Simulation summary

crystal, symmetry, functional, result, lab value
hexagonal LiO, "P63/mmc, #194", TASK, calculated direct band gap 3.710 eV, "optical gap 3.0 eV (powder, 295 K, UV/Vis diffuse reflectance)"
ReLaNa2N4, "I-4, #82", PET-OMat-S (machine-learned potential), elastic stiffness constant C44 28.33 GPa; Hill-averaged Poisson ratio 0.323; longitudinal wave velocity of the polycrystalline aggregate 4.075 km s⁻¹; polycrystalline shear wave velocity 2.085 km s⁻¹; Debye temperature ΘD from the average sound velocity 265.8 K, -